At the MACE-MPA-0 (machine-learned potential) level, orthorhombic Co-Ag compound CoAg (Cmmm) shows a frequency of the lowest Γ-point optical mode (negative values denote imaginary frequencies) of -57.08 cm^-1.
According to PBE+D3(BJ), hexagonal Ag3Cl2Br (P-6m2) (keeping the Na3Cl2Br lattice) has a calculated smallest direct gap of 0.742 eV.
According to PBE, trigonal ordered AlIn0.5Ga0.5O3 (P-3m1) has a calculated smallest direct gap of 2.611 eV.
According to r2SCAN, rock-salt NbC (Fm-3m) has a D(E) averaged from about 0.2 eV below to about 0.2 eV above EF of 0.363 states/eV per atom and a mean magnitude of the group velocity on the Fermi surface of 8.253 10⁵ m/s.
According to HSE06@PBE, cubic thallium hexafluorosilicate (Fm-3m) ((111) in-plane biaxial strain of -3%) has a calculated band gap Eg of 6.0 eV.
At the PET-MAD-S 1.6 (machine-learned potential) level, CdZnO2 (P3m1) (-1% biaxial strain in the (0001) plane) shows a cell volume per atom of 14 A^3/atom.
According to PBEsol, ScZrCo2In (Cmmm) (at 7.5 GPa) has a D(E) averaged from about 0.2 eV below to about 0.2 eV above EF of 0.936 states/eV per atom.
At the PBE level, GeSiO4 (P21) (+0.75% shear strain between [001] and [010]) shows a mean nearest-neighbor separation of 1.673 angstrom, a smallest first-neighbour distance of germanium of 1.754 angstrom and a longest Ge bond length in the first coordination shell of 1.769 angstrom.
According to r2SCAN, Ge3Si (R3m) has a cell volume per atom of 22 A^3/atom.
According to HSE06@PBE, monoclinic sodium carbonate (C2/m) has a calculated band gap Eg of 5.9 eV.
At the PBE level, a sheet of vanadium niobium sulfide (VNbS4) (+2% uniaxial strain along the shortest lattice vector) shows a resulting in-plane strain in the transverse direction of -0.688 %.
According to GFN1-xTB (tight binding), Ga5AlN6 (R3) has a bulk modulus B of 98 GPa.
At the LDA level, monoclinic ordered Ge1.5Si1.5N4 (Cc) (under biaxial strain of +2.4% in the (001) plane, other dimensions fixed) shows an effective mass of electrons of 0.38 m0.
At the PBEsol level, tetragonal Zr-Ta-Cu compound ZrTaCu2 (P4mm) ((001) in-plane biaxial strain of +3%) shows a cell volume per atom of 16 A^3/atom.
According to PBE+D3(BJ), trigonal ordered Sn0.75Si0.25Se2 (P-3m1) (remark: doubtful: the gap is so narrow that the bands may be inverted) has an effective mass of electrons of 0.32 m0.
According to revPBE, tetragonal nickel gold oxide (NiAu2O4) (I4_1/a) (remark: doubtful) has a D(E) averaged from about 0.4 eV below to about 0.4 eV above EF of 0.399 states/eV per atom.
According to GLLB-SC, trigonal magnesium zinc oxide (Mg5ZnO6) (P31m) has a calculated smallest direct gap of 6.095 eV.
At the GFN1-xTB (tight binding) level, wurtzite boron phosphide (P6_3mc) shows a cell volume per atom of 12 A^3/atom. Experimentally, BP (F-43m) has a volume of 11.77 Å³/atom (diffraction).
At the PBE level, CoNiB (Ima2) shows a magnetization M of 0.2 μB/atom.
According to PBEsol, cubic Ba2LaSbO6 (Fm-3m) (remark: doubtful: it includes the strain energy of another functional's geometry) has a ΔE relative to R-3 of 13.94 meV per atom.
At the PBE level, NaPt2 (Fd-3m) (on the lattice of CaPt2) shows a D(E) averaged from about 0.2 eV below to about 0.2 eV above EF of 0.439 states/eV per atom.
According to PBE+D3(BJ), trigonal SnNbS2Se2 (P3m1) (at p = 4 GPa) has a dilatation ΔV/V of -6.747 %.
At the PBE level, NiFe (C2/m) shows a smallest first-neighbour distance of nickel of 2.460 angstrom and a longest Ni bond length in the first coordination shell of 2.586 angstrom.
At the WC level, rhombohedral ordered Mg0.2Cd0.4Zn0.4S (R3m) (at p = 4 GPa) shows a calculated smallest direct gap of 1.792 eV.
At the PBE level, tetragonal Co-Ir-Al compound CoIrAl2 (P4/mmm) shows a D(E) averaged from about 0.2 eV below to about 0.2 eV above EF of 0.277 states/eV per atom, a mean magnitude of the group velocity on the Fermi surface of 4.587 10⁵ m/s, a spin polarization near the Fermi level of 28.58 % and a maximum local spin moment of 0.354 Bohr magnetons.
At the LDA level, orthorhombic ordered Sn0.1Ge0.9 (Imm2) (uniaxial [100] strain of +2.25%) shows a D(E) averaged from about 0.2 eV below to about 0.2 eV above EF of 0.032 states/eV per atom.
According to r2SCAN, trigonal Ga2AlAsSb2 (P3m1) ((0001) in-plane biaxial strain of +1%) has a total energy per atom referenced to zero strain of 2.151 meV per atom and a mean in-plane normal stress in the tension-positive convention of 1.253 GPa.
According to rev-vdW-DF2, orthorhombic niobium vanadium nitride (NbVN2) (Pmma) has a D(E) averaged from about 0.2 eV below to about 0.2 eV above EF of 0.311 states/eV per atom.
According to PBE, cubic lead zirconate (Pm-3m) (keeping the PbTiO3 lattice) has a calculated smallest direct gap of 2.467 eV.
At the LDA level, rhombohedral Al-Ni compound AlNi (R-3m) (remark: doubtful) shows a mean magnitude of the group velocity on the Fermi surface of 6.579 10⁵ m/s.
At the HSE06@PBE level, trigonal ordered GaSe0.5S0.5 (P3m1) (uniaxial [1-100] strain of +2%) shows a calculated band gap Eg of 1.7 eV.
At the PBEsol level, orthorhombic Ta-Nb-Ru compound TaNb2Ru9 (Cmmm) ((100) in-plane biaxial strain of +0.8%) shows a D(E) averaged from about 0.4 eV below to about 0.4 eV above EF of 1.133 states/eV per atom, a total energy per atom referenced to zero strain of 2.941 meV per atom and a mean in-plane normal stress in the tension-positive convention of 4.478 GPa.